First-principles data

[PBE+D3(BJ)+SOC] (001)-oriented fcc cadmium metal surface, thickness t = 11.3 Å (remark: doubtful): mean density of states in a window of roughly ±0.2 eV centred on EF = 0.448 states/eV per atom
[rev-vdW-DF2] In2GaSeS3 (space group P3m1, #156), freestanding sheet, number of layers: 1: mean density of states in a window of roughly ±0.2 eV centred on EF = 0.424 states/eV per atom
[PBE] Rh (rhodium metal), slab model of the (311) surface, with a thickness of about 11 Å: mean density of states in a window of roughly ±0.2 eV centred on EF = 1.509 states/eV per atom
[PBE] WIrO4 (space group Cmmm, #65): mean density of states in a window of roughly ±0.2 eV centred on EF = 0.277 states/eV per atom, polycrystalline shear modulus in the Voigt-Reuss-Hill approximation = 92.46 GPa, polycrystalline Young's modulus (Hill) = 248.3 GPa
[PBE] Ni2TlS2, slab model of the (101) surface, with a thickness of about 7 Å: mean density of states in a window of roughly ±0.2 eV centred on EF = 0.921 states/eV per atom
[WC] face-centered cubic palladium: mean density of states in a window of roughly ±0.2 eV centred on EF = 2.111 states/eV per atom, average band velocity magnitude at EF = 2.951 10⁵ m/s
[PBE] (11-20)-oriented InAlNSb surface (space group R3m, #160), thickness t = 5.9 Å (remark: doubtful): mean density of states in a window of roughly ±0.2 eV centred on EF = 0.155 states/eV per atom
[PBEsol] (100)-oriented WMo surface (space group Cmmm, #65), thickness t = 6.3 Å: mean density of states in a window of roughly ±0.2 eV centred on EF = 1.243 states/eV per atom
[r²SCAN] (010)-oriented Rh2Sn surface (space group Pnma, #62), thickness t = 6.3 Å: mean density of states in a window of roughly ±0.2 eV centred on EF = 0.924 states/eV per atom
[PBEsol] Au3CuIn2, slab model of the (110) surface, with a thickness of about 8 Å: mean density of states in a window of roughly ±0.2 eV centred on EF = 0.402 states/eV per atom
[PBEsol] TiTaGe2Si2 (space group F222, #22): mean density of states in a window of roughly ±0.2 eV centred on EF = 0.281 states/eV per atom
[LDA] hexagonal close-packed lanthanum: mean density of states in a window of roughly ±0.2 eV centred on EF = 1.761 states/eV per atom, average band velocity magnitude at EF = 3.878 10⁵ m/s
[PBE+D3(BJ)] VPt2Se6 (space group C2/m), sheet, 1 layer (remark: doubtful: the cell's symmetry or starting geometry may have kept it from a lower structure): mean density of states in a window of roughly ±0.2 eV centred on EF = 0.585 states/eV per atom, electron spin polarization in an energy window around EF = 76.12 %, maximum spin magnetic moment on a single atom = 1.254 μB
[PBE] Be2B (diberyllium boride), slab model of the (111) surface, with a thickness of about 11 Å: mean density of states in a window of roughly ±0.2 eV centred on EF = 0.317 states/eV per atom
[PBEsol] Pt2Mo-type MoNi2 (space group Immm, #71): mean density of states in a window of roughly ±0.2 eV centred on EF = 0.706 states/eV per atom, average band velocity magnitude at EF = 3.875 10⁵ m/s
[r²SCAN] CoNi2Si6 (space group Immm), (100) surface, 7.6 Å film (remark: doubtful): mean density of states in a window of roughly ±0.2 eV centred on EF = 0.248 states/eV per atom
[optB88-vdW] (100)-oriented ZrCuInBi surface (space group P4/nmm, #129), thickness t = 4.2 Å: mean density of states in a window of roughly ±0.2 eV centred on EF = 0.506 states/eV per atom
[PBE] (111)-oriented Mg3Cd surface (space group Pm-3m, #221), thickness t = 5.0 Å (remark: doubtful): mean density of states in a window of roughly ±0.2 eV centred on EF = 0.404 states/eV per atom
[PBEsol] (10-11)-oriented Ca2P surface (space group R-3m, #166), thickness t = 7.1 Å: mean density of states in a window of roughly ±0.2 eV centred on EF = 0.450 states/eV per atom
[PBE] (11-20)-oriented FePt2Ni4 surface (space group R-3m, #166), thickness t = 5.3 Å: mean density of states in a window of roughly ±0.2 eV centred on EF = 1.653 states/eV per atom, electron spin polarization in an energy window around EF = -74.60 %, maximum spin magnetic moment on a single atom = 3.134 μB
[PBE] (11-20)-oriented NiAs-type IrSn surface (space group P6_3/mmc, #194), thickness t = 6.1 Å (remark: doubtful): mean density of states in a window of roughly ±0.2 eV centred on EF = 0.797 states/eV per atom
[RPBE] α-cobalt (space group P6_3/mmc, #194): mean density of states in a window of roughly ±0.2 eV centred on EF = 0.841 states/eV per atom, electron spin polarization in an energy window around EF = -64.32 %, maximum spin magnetic moment on a single atom = 1.615 μB [lab value: ordered moment = 1.71 μB (powder, for Co)]
[PBEsol] RuCo4 (space group C2/m), (001) surface, 5.3 Å film: mean density of states in a window of roughly ±0.2 eV centred on EF = 1.552 states/eV per atom, electron spin polarization in an energy window around EF = -21.73 %, maximum spin magnetic moment on a single atom = 1.550 μB
[LDA] NbSSe (space group R3m, #160), freestanding sheet, 3L: mean density of states in a window of roughly ±0.2 eV centred on EF = 0.902 states/eV per atom
[PBE] (010)-oriented NbV surface (space group Cmmm, #65), thickness t = 9.3 Å: mean density of states in a window of roughly ±0.2 eV centred on EF = 1.512 states/eV per atom
[LDA (VWN)] IrCoAl2, (110) film, about 8 Å thick: mean density of states in a window of roughly ±0.2 eV centred on EF = 0.633 states/eV per atom
[r²SCAN] (110)-oriented Fe3Co2Pt surface (space group P4/mmm, #123), thickness t = 3.9 Å: mean density of states in a window of roughly ±0.2 eV centred on EF = 0.615 states/eV per atom, electron spin polarization in an energy window around EF = -42.37 %, maximum spin magnetic moment on a single atom = 3.206 μB
[PBEsol] rutile vanadium dioxide: mean density of states in a window of roughly ±0.2 eV centred on EF = 0.507 states/eV per atom, electron spin polarization in an energy window around EF = 82.87 %, maximum spin magnetic moment on a single atom = 1.016 μB
[PBEsol] (10-10)-oriented HfTaC2 surface (space group R-3m, #166), thickness t = 5.5 Å: mean density of states in a window of roughly ±0.2 eV centred on EF = 0.554 states/eV per atom
[PBE] MnFeGaBi (space group Pmn21), (100) surface, 6.2 Å film: mean density of states in a window of roughly ±0.2 eV centred on EF = 0.697 states/eV per atom, electron spin polarization in an energy window around EF = -33.90 %, maximum spin magnetic moment on a single atom = 3.211 μB
[WC] In2GaNAs2 (space group Imm2, #44): mean density of states in a window of roughly ±0.2 eV centred on EF = 0.107 states/eV per atom
[PBE] (110)-oriented HfTiN2 surface (space group P4/mmm, #123), thickness t = 6.6 Å: mean density of states in a window of roughly ±0.2 eV centred on EF = 0.402 states/eV per atom